Calculations on Mn6CoMg3O16 (space group P3m1, no. 156) with r2SCAN0 (remark: not the ground state) yield a mean atomic volume of 10.0 Å³ per atom. As measured, unstrained BaFeO3 (R3m) has a volume of 13.08 Å³/atom (293 K, diffraction). With GGA-PBEsol, we obtain for cubic BaFeO3 (space group Pm-3m) (-1.2% biaxial strain in the (111) plane) a mean atomic volume of 11.5 Å³ per atom. With GGA-PBEsol, we obtain for ordered Ba0.75Sr0.25O (space group Pm-3m, no. 221) a mean atomic volume of 19.8 Å³ per atom. Calculations on Zr3La (space group Pmm2, no. 25) with MACE-MPA-0 (machine-learned potential) yield a mean atomic volume of 25.4 Å³ per atom. Calculations on Ag2BeSiTe4 (space group I-42m, no. 121) with GGA-PBEsol yield a mean atomic volume of 27.4 Å³ per atom. With GGA-PBEsol, we obtain for K2PbSnAs2 (space group P3m1) a mean atomic volume of 31.7 Å³ per atom. With GGA-PBEsol, we obtain for AlLuSi2 (space group P-3m1, no. 164) a mean atomic volume of 18.3 Å³ per atom. Calculations on Ta2O3 (space group C2/c) with DFT-LDA yield a mean atomic volume of 11.0 Å³ per atom. With r2SCAN+D3(BJ), we obtain for PbGa2Br6 (space group R3, no. 146) (ε_biax = -3% in the (0001) plane) a mean atomic volume of 31.9 Å³ per atom. With PET-OMAD-S (machine-learned potential), we obtain for RuOsSe4 (space group P2_1/c, no. 14) a mean atomic volume of 17.3 Å³ per atom. Calculations on SiTe (space group Cmc2_1, no. 36) with rev-vdW-DF2 yield a mean atomic volume of 28.3 Å³ per atom. With r2SCAN+rVV10, we obtain for ZnPt5Se (space group P4/mmm, no. 123) a mean atomic volume of 15.8 Å³ per atom. Calculations on Zn4Cd3S7 (space group R3m, no. 160) with SevenNet-l3i5 (machine-learned potential) yield a mean atomic volume of 22.7 Å³ per atom. With r²SCAN, we obtain for Li2AlRhO4 (space group P2/m) a mean atomic volume of 8.7 Å³ per atom. With GGA-PBEsol, we obtain for ordered KSe0.5S0.5 (space group P6_3mc, no. 186) a mean atomic volume of 31.0 Å³ per atom. Calculations on RuTi5 (space group Cmmm, no. 65) with GGA-PBEsol yield a mean atomic volume of 15.7 Å³ per atom. With MACE-MPA-0 (machine-learned potential), we obtain for AgLiTi4 (space group P4/mmm, no. 123) a mean atomic volume of 17.8 Å³ per atom. Calculations on PbAg2SiTe4 (space group I-42m, no. 121) with r²SCAN yield a mean atomic volume of 33.7 Å³ per atom. Measurements on unstrained V2O5 (Pmmn) find a volume of 12.80 Å³/atom (292 K, diffraction). Calculations on α-V2O5 (uniaxial strain ∥ [010]: +4.5%) with GGA-PBEsol yield a mean atomic volume of 12.5 Å³ per atom. With r²SCAN, we obtain for Ti2BiLiO6 (space group P4mm, no. 99) a mean atomic volume of 12.7 Å³ per atom. Calculations on CdCs2S2 (space group Ibam, no. 72) (ε_biax = -1.6% in the (010) plane) with GGA-PBEsol yield a mean atomic volume of 33.1 Å³ per atom. With SevenNet-l3i5 (machine-learned potential), we obtain for ZrTiAs2 (space group P63mc) a mean atomic volume of 19.2 Å³ per atom. Calculations on Al2ZnCu4Sc (space group P4/mmm, no. 123) with MACE-MPA-0 (machine-learned potential) yield a mean atomic volume of 14.2 Å³ per atom. Calculations on Sr2Rh (space group Fm-3m) with GGA-PBEsol yield a mean atomic volume of 31.1 Å³ per atom.